Calculated properties

Calculations on Sn2SeS3 (Pmc21) (on the lattice of Pb2SeS3) with PBEsol yield a reflectance at 589 nm of 46.14 %, a refractive index at 589 nm of 3.878, an extinction coefficient at 589 nm of 2.237, a refractive index at 193 nm of 1.227 and an extinction coefficient at 193 nm of 1.938.

With r2SCAN, we obtain for Mg2SnTe4 (I-42m) a formation energy of -0.65 eV/atom.

With HSE12, we obtain for La4CoBi2 (I4/mmm) a volume of 31.9 Å³/atom.

Calculations on AgAuAl (Amm2) with SCAN yield a calculated band gap of 0.00 eV.

Calculations on ZnSiP2 (Pna21) (uniaxial strain ∥ [100]: -1.5%) with LDA yield a calculated band gap of 1.18 eV. Measurements on ZnSiP2 (chalcopyrite, I-42d) find a band gap of 2.1 eV (earlier experiments on single crystals).

With PET-OMat-S (machine-learned potential), we obtain for NbWRe2Te8 (Pmm2) (remark: doubtful: it includes the strain energy of another functional's geometry) a formation energy of -0.08 eV/atom.

Calculations on CsKUBr6 (F-43m) with PBEsol+U (remark: doubtful) yield a density of states within about 0.2 eV of the Fermi level of 0.918 states/eV per atom and a spin polarisation near the Fermi level of 100 %.

Calculations on KCd2Hg2As3 (R-3m) with rSCAN yield a density of states within about 0.2 eV of the Fermi level of 0.041 states/eV per atom.

Calculations on Cu2CdGeTe4 (Ama2) with r2SCAN yield a volume of 29.0 Å³/atom.

Calculations on CaSF (C2/m) with r2SCAN yield an elastic Debye temperature of 357.6 K.

With HSE06, we obtain for HfCuGeSi (P4/nmm) (remark: doubtful: it includes the strain energy of another functional's geometry) a formation energy of -0.46 eV/atom.

With N12, we obtain for CrHfF6 (I4/mmm) (at p = 9 GPa) a magnetic moment of 0.50 μB/atom.

With HSE06, we obtain for Nb6Cr5Ni (Immm) (uniaxial strain ∥ [001]: -1.2%) a volume of 14.4 Å³/atom.

Calculations on Pb4AsSbBr2 (P2/m) with PET-OMat-S (machine-learned potential) yield a bulk modulus of 33 GPa.

Calculations on NbW2Ge2Si4 (Fmm2) (-2.25% strain along the [010] axis, no transverse cell relaxation) with HSE12+SOC yield a calculated band gap of 0.00 eV.

With rVV10, we obtain for CSe2 (P42/mnm) (at p = 1 GPa) an electron effective mass of 0.70 m_e.

With PBEsol, we obtain for YIn2AlSb4 (I4/mmm) a volume of 27.2 Å³/atom.

Calculations on Zr6FeAl2 (P-62m) with revTPSS (remark: doubtful: it includes the strain energy of another functional's geometry) yield a formation energy of -0.31 eV/atom.

Calculations on Co3Ni (R-3m) with PBEsol yield a lattice constant a of 2.445 Å, a lattice constant c of 24.03 Å, a density of 9.428 g/cm³ and a mean distance to the nearest neighbour of 2.441 Å.

With PBEsol, we obtain for NdMgPO (R-3m) a volume of 18.3 Å³/atom.

Calculations on RbCrTe2O8 (P-3) with r2SCAN yield a largest spin moment on one atom of 2.809 μB.

With HSE06, we obtain for Y2SiWO8 (I-4) an electron effective mass of 2.06 m_e.

With optB86b-vdW, we obtain for Ca4Se3 (R-3m) a density of states within about 0.2 eV of the Fermi level of 0.209 states/eV per atom.

Calculations on BaMg2Cd3 (P4/mmm) (on the lattice of BaMg2Au3) with r2SCAN yield a mean distance to the nearest neighbour of 2.956 Å and a mean distance from the Cd site to its first shell of neighbours of 2.912 Å.